First-principles data

In experiments on Na2MoO4 (Fd-3m), the optical gap is 4.57 eV (absorption edge from [F(R)hv]^2 plot, UV-Vis diffuse reflectance). Calculations on Na2MoO4 (sodium molybdate) (Fd-3m, No. 227) with DD-r2SCANH with spin-orbit coupling yield a calculated electronic band gap of 8.01 eV.
With the study of doping limits (r2SCAN+rVV10, against HSE06's band edges), we obtain for CuBTe2 (I-42d, No. 122) a VBM-referenced Fermi energy at the hole-doping limit of -1.02 eV and an n-type Fermi-level limit below E_C of 1.50 eV.
Calculations on TiGe2O6 (Pmn21) with HSE06 yield a calculated electronic band gap of 3.36 eV.
Experiment gives BP (F-43m) a smallest direct gap of 4.25 eV (film, photo- and electroreflectance). Experiment gives BP (cubic, F-43m) a density of 2.9 g/cm³ (298 K). Calculations on BP (boron phosphide) (P63mc, No. 186) with HSE06 yield a calculated min. direct gap of 3.79 eV and a mass density of 3.00 g/cm3.
With HSE06+D3, we obtain for AuI (gold(I) iodide) (P3221, No. 154) a magnetization M of 0.00 μB per atom.
With the study of doping limits (r2SCAN, against HSE06's band edges), we obtain for BaHgO2 (R-3m) an n-type Fermi-level limit below E_C of 0.46 eV.
With r2SCAN, we obtain for the (001) surface of Mg3Pt17Ga4 (I4/mmm) a surface energy per unit area of 1.30 J m⁻².
With r2SCAN, we obtain for Th3SbN3 (C2/m, No. 12) an E_f of -1.82 eV/atom.
Calculations on Eu4MgC3P2 (C2, No. 5) with r2SCAN yield a modulus of elasticity in shear of 30 GPa and a Young's modulus (Y) of 78 GPa.
With r2SCAN, we obtain for BaMo6O12 (10-11) (R-3, No. 148) (remark: on (10−11), next to Mo and O) a dissociative adsorption barrier of gas-phase H2 (r2SCAN) of 0.49 eV, an activation barrier E_a for H2(ads) dissociation calculated with the r2SCAN functional of 0.68 eV, a transition-state (TS) energy for H2 splitting at the r2SCAN level of 0.49 eV and a r²SCAN co-adsorption energy of adjacent H2 fragments of -0.76 eV.
Calculations on LiSm2CuO2Se2 (P-4m2) with HSE06 (remark: 4f levels left out) yield a calculated min. direct gap of 2.95 eV and a calculated band gap including spin-orbit coupling of 2.88 eV.
With r2SCAN, we obtain for EuPt4Ge12 (Im-3) (remark: the magnetic order is undecided) a magnetization M of 0.00 μB per atom.
With r2SCAN, we obtain for RbTl3V2O7 (P3m1, No. 156) a calculated electronic band gap of 2.71 eV.
Calculations on the (001) surface plane of Li2Cr2O7 (lithium dichromate) (P-1, No. 2) with r2SCAN+rVV10 yield an E_vac − E_VBM (semilocal DFT) of 8.45 eV and a χ (semilocal DFT) of 5.84 eV.
Calculations on Na2Sr7O8 (R-3m, No. 166) with r2SCAN+rVV10 yield a modulus of elasticity in shear of 40 GPa and a Young's modulus (Y) of 103 GPa.
With r2SCAN, we obtain for NiAl2 (Fm-3m, No. 225) an E_f of -0.45 eV/atom.
With HSE06, we obtain for Si5C5H2 (P3m1, No. 156) a calculated min. direct gap of 4.26 eV.
With r2SCAN, we obtain for Zr2PbN (P63/mmc, No. 194) a bulk elastic modulus of 136 GPa.
Calculations on CsLa2AgSe4 (C2/m, No. 12) with r2SCAN+rVV10 yield a mass density of 5.54 g/cm3, an energy above the convex hull of competing phases of 42 meV/atom and a cohesive energy E_c of 4.69 eV/atom.
When WO3 (P21/c) is measured, the cohesive energy is 2439.8 kJ/mol, or 6.3217 eV per atom (enthalpy of atomisation at 298.15 K). When WO3 (monoclinic, P21/c) is measured, the density is 7.2 g/cm³. With r2SCAN, we obtain for WO3 (tungsten trioxide) (R3c, No. 161) a mass density of 7.14 g/cm3, an energy above the convex hull of competing phases of 10 meV/atom and a cohesive energy E_c of 6.43 eV/atom.
Calculations on MnFe3Ga2 (C2/c) with r2SCAN yield a bulk elastic modulus of 136 GPa.
With r2SCAN, we obtain for a neutral missing Cu atom in Ni2CuAl3 (Cmmm, No. 65) (Cu-rich chemical potentials) a defect formation enthalpy ΔH_f of 0.40 eV.
Calculations on MgRe2N4 (Pbcn, No. 60) with r2SCAN yield an E_f of -0.54 eV/atom.
With vdW-DF-cx, we obtain for CsSnP3 (R-3m) a V/N of 30.6 Å3/atom.
Calculations on Zr2MoMnGe2 (P-4m2, No. 115) with r2SCAN yield a bulk elastic modulus of 147 GPa.
Calculations on Cu31AuO48 (R3, No. 146) with r2SCAN+U yield a magnetization M of 0.00 μB per atom.
Calculations on the (001) surface plane of Co2Ge (dicobalt germanide) (Pnma, No. 62) with r2SCAN yield a vacuum work function of 4.64 eV.
Calculations on (SF6)(F2) (R-3, No. 148) with r2SCAN+rVV10 yield a modulus of elasticity in shear of 3 GPa and a Young's modulus (Y) of 9 GPa.
Calculations on Tb5Ag2Sb (Pna21, No. 33) with r2SCAN+rVV10 yield an E_f of -0.48 eV/atom.
Experiment gives TeO3 (R-3c) a volume of 11.35 Å³/atom (diffraction). Calculations on TeO3 (tellurium trioxide) (Im-3, No. 204) with r2SCAN yield a V/N of 12.0 Å3/atom.
Calculations on NiV2O6 (nickel metavanadate) (C2/c, No. 15) with r2SCAN+U yield a calculated min. direct gap of 2.97 eV.
With r2SCAN, we obtain for DyTaO4 (C2/c) a bulk elastic modulus of 169 GPa.